Calculated properties

MnCoB2 [Pmn21] by SevenNet-l3i5 (machine-learned potential) → volume 8.0 Å³/atom
Ge2Bi2Te5 [Cm] by PET-OMAD-S (machine-learned potential) → volume 31.3 Å³/atom
ordered Mg0.5Cd0.5Cu2SiSe4 [Pm, monoclinic] by DFT-PBEsol → volume 21.8 Å³/atom
A-type Gd2O3 by SevenNet-0 (machine-learned potential) → volume 14.5 Å³/atom [measured: Gd2O3 (Ia-3): volume = 15.70 Å³/atom (diffraction)]
FeCo2 [P-3m1, trigonal] by DFT-PBE → volume 11.3 Å³/atom
Sr2HfZrO6 [P4/mmm] by DFT-PBE → volume 14.4 Å³/atom
Al4P2SbAs [Pm] by GFN1-xTB (tight binding) → volume 22.2 Å³/atom
Mg5ZnO6 [C2/m, monoclinic] by DFT-PBEsol → volume 9.4 Å³/atom
TiNbMo2 [Imm2] by DFT-PBEsol → volume 15.9 Å³/atom
SnS2 [Pbcn, orthorhombic] by MACE-MPA-0+D3(BJ) (machine-learned potential) → volume 22.0 Å³/atom
InGa2SbAs2 [C2, monoclinic] by PET-OMAD-S+D3(BJ) (machine-learned potential) → volume 25.5 Å³/atom
V3W [Fm-3m, cubic] by DFT-PBEsol → volume 13.6 Å³/atom
ordered Sn0.2Ge0.8C [F222, orthorhombic] by DFT (r2SCAN) → volume 12.7 Å³/atom
Ca2Pb3Sb3 [P-4m2, tetragonal] by DFT-PBE → volume 29.4 Å³/atom
Cs3RbAu7Sn2 [R3m, rhombohedral] by DFT (r2SCAN) → volume 31.4 Å³/atom
Pb6SeTe5 [P-3m1, trigonal] by DFT (r2SCAN) → volume 34.0 Å³/atom